{"formula": "Cl9 S1 Sb1", "sg": "C2/m", "xc": "r2SCAN+rVV10", "volume per atom [Å^3/atom]": 28.4}
{"formula": "Li2 Na3 O6 Tc1", "sg": "C2/m", "xc": "r2SCAN meta-GGA", "volume per atom [Å^3/atom]": 10.3}
{"formula": "LaNiGe3", "sg": "Cmmm", "xc": "r2SCAN meta-GGA", "volume per atom [Å^3/atom]": 19.4}
{"formula": "Y2MnPt3Ga4", "sg": "P-4m2", "xc": "r2SCAN meta-GGA", "volume per atom [Å^3/atom]": 18.3}
{"formula": "Mg2MnNbN4", "sg": "P2/m", "xc": "r2SCAN meta-GGA", "volume per atom [Å^3/atom]": 10.1}
{"formula": "Cl6 I2 Na3 Pa1", "sg": "C2/m", "xc": "r2SCAN+rVV10", "volume per atom [Å^3/atom]": 31.1}
{"formula": "PbNiCr2O8", "sg": "P-3m1", "xc": "r2SCAN+U", "volume per atom [Å^3/atom]": 14.3}
{"formula": "Ga2 Sc1", "sg": "I4_1/amd", "xc": "r2SCAN meta-GGA", "volume per atom [Å^3/atom]": 17.7, "measured": "Ga2 Sc1 (Imma): volume = 18.06 Å³/atom (diffraction)"}
{"formula": "RbPbHgBr5", "sg": "C2/c", "xc": "r2SCAN+rVV10", "volume per atom [Å^3/atom]": 37.4}
{"formula": "SrUTaO6", "sg": "P-31c", "xc": "r2SCAN+U", "volume per atom [Å^3/atom]": 15.6}
{"formula": "AlN", "sg": "R3m", "xc": "r2SCAN meta-GGA", "volume per atom [Å^3/atom]": 10.4, "measured": "AlN (P63mc): volume = 10.43 Å³/atom (diffraction)"}
{"formula": "MgPdGa5", "sg": "P4/mmm", "xc": "r2SCAN meta-GGA", "volume per atom [Å^3/atom]": 17.6}
{"formula": "La8 P1 Sn5", "sg": "I-4", "xc": "r2SCAN meta-GGA", "volume per atom [Å^3/atom]": 32.8}
{"formula": "Ni1 Pd1 Zr1", "sg": "C2/m", "xc": "r2SCAN meta-GGA", "volume per atom [Å^3/atom]": 15.8}
{"formula": "Mg15Sb", "sg": "P-6m2", "xc": "r2SCAN meta-GGA", "volume per atom [Å^3/atom]": 22.6}
{"formula": "La1 Sn1 Te1", "sg": "I4/mmm", "xc": "r2SCAN+rVV10", "volume per atom [Å^3/atom]": 31.4}